{"formula": "rhombohedral Na2Mg2N", "sg": "#166", "xc": "linear response in r²SCAN", "electron-phonon coupling constant λ (r2SCAN)": 0.23}
{"formula": "uzonite (tetraarsenic pentasulfide)", "xc": "HSE06+D3", "cell volume per atom [Å³ per atom]": 24, "expt.": "volume = 25.16 Å³/atom (diffraction)"}
{"formula": "orthorhombic K5InS4", "sg": "#61", "case": "(1 1 1) facet", "xc": "r²SCAN+rVV10", "remark": "perhaps lowered by a distortion", "surface energy γ [J/m2]": 0.3}
{"formula": "MgGa5O8", "sg": "P4332", "xc": "r2SCAN", "photon-energy span of the optically clear window above the lowest-lying plasmon mode [eV]": 4.29, "width of the photon-energy interval showing hyperbolic behaviour [eV]": 0.00, "C* (CIE L*C*h)": 12, "lightness in CIE L*a*b* colour space": 16, "red–green coordinate a*": 0.00, "CIELAB b*": -12}